According to HSE06, Mg2NbN3 in C2/c has a calculated minimum direct band gap of 1.77 eV and a mass per unit volume of 4.96 g/cc.

At the r²SCAN level, Al3CdNi2Sc3 in P-6 shows an average volume per atom of 17.0 Å3/atom.

According to r2SCAN+rVV10, Cl3RbTi in Cm has an average volume per atom of 25.5 Å3/atom.

According to PBE, ordered Hf1.5Zr0.5Ni in Fmm2 has a net spin moment of 0.00 μ_B/atom.

At the PBE level, B4Co2Ir2Tm in P42 shows a B_0 of 232 GPa.

At the r²SCAN level, H2NPa in Fm-3m shows a net spin moment of 0.00 μ_B/atom.

According to r²SCAN, Mn4Ni3O12Y in Im-3 has a net spin moment of 0.35 μ_B/atom.

At the PBE level, KNpTe2 in R-3m shows a net spin moment of 1.00 μ_B/atom.

According to PBE, Cl4CuGa in I-4 has an average volume per atom of 28.9 Å3/atom. Experimentally, Cl4CuGa (P-42c) has a volume of 24.90 Å³/atom (288 K, diffraction).

According to r2SCAN+U, MnVCl6 in C2 has an average volume per atom of 25.1 Å3/atom.

At the r²SCAN level, A15 AsV3 shows a shear modulus of 117 GPa and a modulus of elasticity in tension of 297 GPa.

According to r2SCAN, harmonic, Na2Ta4W5H11 in I-4m2 has a softest optical mode frequency at the Γ point (r2SCAN, negative for an unstable mode) of 32 cm^-1, a largest vibrational wavenumber at the Brillouin-zone centre (r2SCAN, LO shift omitted) of 1802 cm^-1, a r2SCAN minimum phonon frequency ω_min over cell-doubling modes (< 0 if imaginary) of -18 cm^-1 and a maximum phonon frequency (r2SCAN) of 1841 cm^-1.